Calculated properties

Task: estimate the r2SCAN result for the (0 0 1) tetragonal AgCr8Mg2Pd9Pt4 surface in No. 123.
Answer: adsorption energy of the undissociated CO2 molecule with the r²SCAN meta-GGA -0.90 eV

Q: What does r2SCAN give for cubic CoGeTi in No. 216?
A: The E_f is -0.46 eV per atom.

Task: estimate the PBEsol result for the (1 0 3) tetragonal CuNi2SiZn2 surface in No. 123 (spin-unpolarized).
Answer: γ_surf 1.47 J/m²

Q: What does r2SCAN give for monoclinic C3O3Sc2Zr3 in No. 11?
A: The cell volume per atom is 12.3 Å^3/atom.

Task: estimate the r2SCAN result for hexagonal AcAl4 in No. 187.
Answer: shear modulus G 48 GPa and Young's modulus (Y) 115 GPa

Task: estimate the r2SCAN result for a neutral zinc vacancy (V_Zn) in cubic HfScZn4 in No. 216 (zinc chemical potential at its upper limit).
Answer: formation enthalpy 1.93 eV

Task: estimate the r2SCAN result for Li47MoO24 in Pm.
Answer: density 2.33 g/cm^3 and E_coh per atom 3.85 eV per atom

Task: estimate the r2SCAN result for the (1 0 2) tetragonal Ga6LaPd surface in No. 123.
Answer: γ_surf 0.96 J/m²

Task: estimate the r2SCAN result for monoclinic Fe3Te4 in No. 12.
Answer: cell volume per atom 25.1 Å^3/atom

Q: What does r2SCAN give for the (01-15) surface of BaTh2(CN2)2N2 in R-3m?
A: The depth of the valence band maximum below the vacuum level in semilocal DFT is 3.64 eV and the semilocal electron affinity χ = E_vac − EC is 1.33 eV.

Q: What does r2SCAN give for the (1 1 -1) monoclinic C9Zr10 surface in No. 15?
A: The γ_surf is 2.22 J/m².

In experiments on BaHgSe2 (Pmc21), the volume is 30.76 Å³/atom (153 K, diffraction).
Task: estimate the r²SCAN+rVV10 result for orthorhombic BaHgSe2 in No. 29.
Answer: cell volume per atom 30.9 Å^3/atom

Task: estimate the r²SCAN+rVV10 result for triclinic HO4PbV in No. 2.
Answer: bulk modulus B 22 GPa

Task: estimate the r²SCAN+rVV10 result for cubic Bi4In3Rh3 in No. 229.
Answer: theoretical bandgap 0.00 eV

Task: estimate the r2SCAN result for tetragonal ReSi4Ti in No. 123.
Answer: shear modulus G 159 GPa and Young's modulus (Y) 376 GPa

Task: estimate the r2SCAN result for monoclinic BaCa4N6Si2 in No. 15.
Answer: bulk modulus B 98 GPa

Q: What does the study of adsorption in HSE06 (starting from r²SCAN's structures) give for the (0 0 1) monoclinic C4MoNb2Ti surface in No. 11?
A: The H adsorption energy (HSE06) is 0.24 eV.

Q: What does r²SCAN+U give for orthorhombic Al2BCuO6 in No. 62?
A: The largest atom-resolved magnetic moment is 0.98 Bohr magnetons, the saturation magnetic polarisation Js is 0.00 T and the energy by which FM order is favored over the best competing order is -39 meV per magnetic atom.

Task: estimate the HSE06 result for TaNiIn in F-43m.
Answer: theoretical smallest valence-to-conduction band separation at the same k-point 0.36 eV and theoretical band-gap energy (incl. SOC) 0.10 eV

Task: estimate the r²SCAN+rVV10 result for NaTh2O2Te2Cl in I4/mmm.
Answer: density 6.82 g/cm^3, energy relative to competing phases 57 meV/atom and E_coh per atom 5.88 eV per atom

Task: estimate the r2SCAN result for rhombohedral N3O2RbZr4 in No. 166.
Answer: density 6.55 g/cm^3, energy relative to competing phases 78 meV/atom, E_coh per atom 6.57 eV per atom and electronic DOS g(EF) 0.25 per eV per atom

Q: What does HSE06 give for monoclinic Al2H6B3C3P5O20 in No. 9?
A: The cell volume per atom is 11.1 Å^3/atom.

Task: estimate the r2SCAN result for the (0 1 1) orthorhombic O4SnSr2 surface in No. 55.
Answer: γ_surf 0.97 J/m²

Task: estimate the r2SCAN result for the (100) surface of LaCoSn2 in Cmcm.
Answer: γ_surf 1.01 J/m²

Q: What does r²SCAN+rVV10 give for monoclinic CdLi2S4Sn in No. 12?
A: The E_f is -0.97 eV per atom.

Q: What does PBEsol give for the (001) surface of Sr2ThSi4O12 in P4/nbm?
A: The γ_surf is 1.32 J/m².

Task: estimate the r²SCAN+rVV10 result for AgCu2SbTe4 in I-42m.
Answer: density 6.20 g/cm^3, energy relative to competing phases 43 meV/atom, E_coh per atom 3.08 eV per atom and electronic DOS g(EF) 0.12 per eV per atom

Q: What does r²SCAN+rVV10 give for the (0 1 0) monoclinic I6In6Pb11SnTe12 surface in No. 3?
A: The γ_surf is 0.27 J/m².

Q: What does r²SCAN+rVV10 give for α-Bi4Rh?
A: The shear modulus G is 15 GPa and the Young's modulus (Y) is 41 GPa.

Measurements on Mn3Si (Fm-3m) find a band gap of 0 eV (metallic, no gap).
Task: estimate the r²SCANh result for tetragonal Mn3Si in No. 139.
Answer: theoretical bandgap 0.00 eV

Task: estimate the r2SCAN result for the (1 1 0) tetragonal Ge3Pr3Sm2 surface in No. 83.
Answer: γ_surf 1.03 J/m²

Task: estimate the the study of adsorption in HSE06+D4 (starting from r²SCAN's structures) result for the (010) surface of KAgSc2V4O14 in Pc (slab: large).
Answer: HSE06+D4 adsorption energy of oxygen 3.30 eV